SevenNet-l3i5 (machine-learned potential) run on InGaAlP3 (Cmc21) finished: formation energy = -0.42 eV/atom
MACE-MPA-0 (machine-learned potential) run on Sc2Mn2Ga2C (C2/m), (100) surface, 8.7 Å film finished: E_surf = 1.74 J m-2
DFT-r2SCAN run on niobium selenide (Nb3Se4) (P63/m, no. 176), Rh on the Nb site, 8.33% Rh substitution finished: DOS within ~0.4 eV of EF = 0.404 states/eV per atom
DFT-PBEsol run on RbCu2VS4 (Ama2) finished: calculated widest band gap in the vicinity of the Fermi level = 1.111 eV, calculated gap between the highest occupied and lowest unoccupied levels = 1.111 eV; vs experimental value: band gap = 1.45 eV (optical measurement)
DFT-PBEsol run on Ag-In compound Ag2In, slab cut parallel to the (101) plane, parent-cubic {610} orientation, with a thickness of about 8 Å finished: work function Φ = 4.33 eV
DFT-r2SCAN run on Au-Ag-In compound AuAgIn (I4mm, no. 107), (110) slab, 15.2 Å thick layer finished: E_surf = 0.48 J m-2
DFT (LDA) run on Zr3NbC4 (Cmmm), neutral C vacancy (next to 1 Nb and 5 Zr), 32-atom cell finished: DOS within ~0.4 eV of EF = 0.256 states/eV per atom
BEEF-vdW run on Mo-Fe-Rh compound MoFeRh14 (P4/mmm, no. 123), Ni on the Rh site (site 2 of 5), substituted fraction x = 1/28 finished: DOS within ~0.4 eV of EF = 1.236 states/eV per atom, electron spin polarization in an energy window around EF = 0.54 %, net spin magnetisation per cell = 7.512 μB, largest atomic spin magnetic moment = 2.981 μB
DFT-PBEsol run on Cu3Sn, (0001) film, about 8 Å thick, with Al for the outermost Sn finished: DOS within ~0.2 eV of EF = 0.471 states/eV per atom
r2SCAN+SOC run on gold indium tin antimonide (AuIn2Sn2Sb) (R-3m, no. 166) finished: DOS within ~0.2 eV of EF = 0.383 states/eV per atom
DFT-HSE06 run on Ti-Rh-Cu-Sn compound TiRhCuSn (F-43m, no. 216), Zr on the Ti site, substituted fraction x = 1/8 (remark: doubtful: it includes the strain energy of another functional's geometry) finished: substitution energy = -0.35 eV
DFT-PBEsol run on Mn-Co compound Mn3Co2 (C2/m, no. 12), (110) slab, 8.8 Å thick layer (remark: doubtful) finished: work function Φ = 4.44 eV
DFT-r2SCAN run on magnesium lanthanum tin oxide (MgLa2SnO6) (R-3, no. 148), Ba on the La site, substituted fraction x = 1/6 finished: net spin magnetisation per cell = 0.997 μB, largest atomic spin magnetic moment = 0.169 μB
DFT (LDA) run on potassium calcium hafnium selenide (K2CaHfSe4) (P2/m, no. 10), Sb on the Ca site, substituted fraction x = 1/4 (remark: doubtful: it includes the strain energy of another functional's geometry) finished: substitution energy = 3.89 eV
SevenNet-0 (machine-learned potential) run on La2Si2O7 (P43212) finished: volume = 14.2 Å³/atom; vs experimental value: La2Si2O7 (P-1): volume = 13.17 Å³/atom (diffraction)
MS1 run on BaSrMgAs2 (Cmc21) (remark: doubtful: it includes the strain energy of another functional's geometry) finished: formation energy = -1.17 eV/atom
DFT-HSE06 run on Mg4In5Ga, (001) film, about 14 Å thick (on the ordered crystal's own axes), with Pb for the outermost In finished: DOS within ~0.2 eV of EF = 0.375 states/eV per atom
BEEF-vdW run on zinc gallium tin antimonide (ZnGaSnSb3) (Imm2, no. 44), (100) slab, 8.8 Å thick layer finished: work function Φ = 4.73 eV
DFT-r2SCAN run on SrLaAsSe (R3m, no. 160), Bi on the Se site, substituted fraction x = 1/7 finished: unit-cell edge length a = 4.456 Å, lattice parameter c = 21.72 Å, average distance from the dopant site to its 6 nearest neighbors = 3.288 Å, volume change per atom = 1.698 %
DFT-PBEsol run on Mn3Fe4 (C2/m), (110) surface, 3.8 Å film (remark: doubtful) finished: E_surf = 3.05 J m-2
DFT (LDA) run on AsP5, ultrathin sheet (remark: doubtful) finished: electron affinity = 4.46 eV
revM11 run on ferroelectric lithium tantalate (R3c, no. 161) finished: calculated widest band gap in the vicinity of the Fermi level = 11.06 eV, calculated gap between the highest occupied and lowest unoccupied levels = 11.06 eV; vs experimental value: band gap = 4.7 eV
DFT-PBEsol run on Zr4NiZn3 (P4/mmm), (110) surface, 6.9 Å film finished: DOS within ~0.2 eV of EF = 1.040 states/eV per atom
DFT-HSE06 run on iridium indium oxide (IrIn2O6) (P42/mnm, no. 136), (001) slab, 9.8 Å thick layer finished: valence band maximum below the vacuum level = 5.55 eV